[DFT (PBE)] In2Ag3Sn2 (C2/m): E_form = 0.03 eV atom⁻¹
[DFT-LDA] tetragonal rutile SnO2: cell volume per atom = 11.7 A^3/atom [measured: volume = 11.97 Å³/atom (diffraction)]
[DFT (PBEsol)] TlGaSeTe (P4/mbm): E_form = -0.42 eV atom⁻¹
[r2SCAN meta-GGA] HfZr2Nb2N5 (R3m), -0.5% axial strain in the [0001] direction: cell volume per atom = 11.4 A^3/atom
[rigid-ion Morse (force field)] Ba2TiSnO6 (P4/mmm), -1% axial strain in the [001] direction: cell volume per atom = 13.4 A^3/atom
[DFT-LDA] MnTiO4 (Cmmm), (100) biaxial strain, ε = +0.8%: magnetic moment = 0.00 μB/atom
[DFT-LDA] Ga2CO (P-6m2): cell volume per atom = 11.2 A^3/atom
[AM05] SnSi7 (Pm), (100) biaxial strain, ε = +1.5% (remark: without LO-TO splitting): highest Γ-point phonon frequency = 485 1/cm
[DFT-LDA] PbSnO2, isolated sheet, +1.6% equibiaxial in-plane strain: hole effective mass (harmonic mean over directions) = 3.697 m0
[DFT (PBE)] SnZrSe4 (I-4), (001) biaxial strain, ε = +2%: cell volume per atom = 35.2 A^3/atom
[DFT (PBEsol)] PbVCSn (P3m1): cell volume per atom = 20.1 A^3/atom
[DFT (PBEsol)] MnCoS2 (R-3m), +1% axial strain in the [0001] direction: electronic density of states near the Fermi level (within about 0.2 eV) = 0.722 states/eV per atom, mean Fermi velocity ⟨v_F⟩ = 3.111 10⁵ m/s, spin polarization near the Fermi level = -47.46 %, largest single-site spin moment (m_max) = 3.772 μB, strain-induced change in total energy = 0.399 meV atom⁻¹, axial stress under uniaxial loading (tensile positive) = 1.050 GPa
[SevenNet-l3i5 (machine-learned potential)] Mg4GeSiO8 (P3m1): isotropic shear modulus μ (Hill approximation) = 59.93 GPa, polycrystalline Young's modulus (Hill) = 152.5 GPa, elastic stiffness coefficient c11 = 163.5 GPa, elastic stiffness coefficient c12 = 75.30 GPa, elastic stiffness coefficient c13 = 60.71 GPa, elastic stiffness coefficient c33 = 314.8 GPa
[DFT (PBE)] SnSiO4 (Cc), +3.6% shear strain between [010] and [001]: strain-induced change in total energy = 1.102 meV atom⁻¹, τ = 0.510 GPa
[revPBE] wurtzite CdTe (P6_3mc): calculated electronic band gap = 0.76 eV [measured: CdTe (P63mc): band gap = 1.47 eV (film, UV-Vis absorption)]
[DFT (PBE)] AgLu2Ge2 (P4/mbm): calculated electronic band gap = 0.00 eV